Simulation summary

(31-1) InORb surface in C2/m by band alignment in G0W0 (on r2SCAN's bands) (remark: about 0.3 eV more on a face of like energy) -> G₀W₀ ionisation potential (IP) 3.65 eV, G0W0 electron affinity 1.78 eV
(201) CdO4Sr3 surface in Cmmm by band alignment in G0W0 (on r2SCAN's bands) -> G₀W₀ ionisation potential (IP) 5.30 eV, G0W0 electron affinity of the most stable surface 1.25 eV
(100) AsS6Sb3 surface in Pmc21 by band alignment in G0W0 (on r2SCAN's bands) -> G₀W₀ ionisation potential (IP) 6.14 eV, G0W0 electron affinity 4.65 eV
(310) Ba3CaO12Ti4 surface in I4mm by band alignment in G0W0 (on r2SCAN's bands) -> G₀W₀ ionisation potential (IP) 6.64 eV, G0W0 electron affinity of the most stable surface 2.92 eV
AlGeTe3 in P-31m, (0001) surface by band alignment in G0W0 (on r2SCAN's bands) -> G₀W₀ ionisation potential (IP) 6.20 eV, G0W0 electron affinity of the most stable surface 4.32 eV
aluminum arsenite (AlAsO3) in Pnma, (101) surface plane by band alignment in G0W0 (on r2SCAN's bands) -> G₀W₀ ionisation potential (IP) 7.40 eV, G0W0 electron affinity of the most stable surface 2.03 eV
MgZn4Te5 in I-4, (312) surface, atoms: as cut by band alignment in G0W0 (on r2SCAN's bands) -> G₀W₀ ionisation potential (IP) 5.98 eV, G0W0 electron affinity 3.14 eV
(010) orthorhombic beryllium silicon nitride surface in Pna21 by band alignment in G0W0 (on r2SCAN's bands) -> G₀W₀ ionisation potential (IP) 8.45 eV, G0W0 electron affinity of the most stable surface 1.04 eV
(110) chalcopyrite cadmium silicon phosphide surface by band alignment in G0W0 (on r2SCAN's bands) -> G₀W₀ ionisation potential (IP) 6.20 eV, G0W0 electron affinity 4.11 eV
(110) zinc blende ZnS surface by band alignment in G0W0 (on r2SCAN's bands) -> G₀W₀ ionisation potential (IP) 7.30 eV, G0W0 electron affinity 3.50 eV [experimental value: ionisation energy 7.5 eV ((110) face, photoemission), electron affinity 3.8 eV ((110) face, photoemission ionisation energy minus band gap)]
(010) Ag2CdS4Si surface in Pmn21, atoms: as cut by band alignment in G0W0 (on r2SCAN's bands) -> G₀W₀ ionisation potential (IP) 6.02 eV, G0W0 electron affinity 3.65 eV
Te4O9 in R-3, (0001) surface by band alignment in G0W0 (on r2SCAN's bands) -> G₀W₀ ionisation potential (IP) 8.02 eV, G0W0 electron affinity of the most stable surface 3.80 eV